Crystal	Symmetry	Case	Theory	Remark	Result	observed
K3Na6As2P	#71	-	HSE06 hybrid DFT	-	mean atomic volume 24.4 Å3/atom	-
MgHfRuPt	F-43m	-	DFT (PBEsol)	-	intrinsic resistivity at 300 K 10.5 μΩ-cm	-
Sc3AlN4	Pm-3m	at 5 GPa	DFT-LDA	-	calculated minimum direct band gap 0.242 eV	-
InGa2AlN2P2	#6	-	r2SCAN meta-GGA	-	cell length a 6.235 Å; b-axis length 3.544 Å; lattice parameter c 6.241 Å; density 4.705 g/cm3; mean nearest-neighbor separation 2.107 Å; lattice angle β of the conventional cell 108.2 °	-
Cs2TaOBrCl4	#107	-	SevenNet-l3i5 (machine-learned potential)	-	formation energy from the elements -1.88 eV atom⁻¹	-
La6Al3Ga2Ge	C2	-	DFT (PBEsol)	-	DOS near E_F (about ±0.4 eV) 1.031 states/eV per atom; maximum phonon frequency at Γ (simulation cell) 284.3 cm^-1	-
LaBiAl2O6 (lanthanum bismuth aluminum oxide)	#146	-	HSE06 hybrid DFT	-	calculated minimum direct band gap 4.829 eV	-
LiFeCl4	I-4	-	PET-OMat-S (machine-learned potential)	doubtful: it relaxed to a cell whose proportions differ from the given one's by over 8%	mean atomic volume 30.3 Å3/atom	-
Mg3ZnAl3Ge2 (magnesium zinc aluminum germanide)	#189	-	HSE06 hybrid DFT	-	DOS near E_F (about ±0.2 eV) 0.214 states/eV per atom	-
Al3InP2As2	#25	-	DFT-LDA	-	mean atomic volume 22.3 Å3/atom	-
ZnAlBO4	#82	at 8 GPa	r2SCAN meta-GGA	-	ε(0) 6.5	-
intermetallic Mg5Zr3	#139	-	PET-OMAD-S (machine-learned potential)	-	formation energy from the elements 0.08 eV atom⁻¹	-
BaSrS2O8	#148	at 5 GPa	PBEsol0+SOC	-	calculated electronic band gap 9.10 eV	-
Ba5SrZrO8	Immm	-	r2SCAN meta-GGA	doubtful	hole effective mass (harmonic mean over directions) 0.998 mₑ	-
ZnP2 (zinc diphosphide)	#33	-	SevenNet-0 (machine-learned potential)	-	incompressibility 47 GPa	ZnP2 (P43212): bulk modulus 63.6 GPa (by ultrasound, on a single crystal)
WF3 (tungsten trifluoride)	#12	+0.8% biaxial strain in the (001) plane	rVV10	-	E_strain 1.490 meV per atom; mean in-plane stress σ_∥ (positive = tensile) 2.410 GPa	-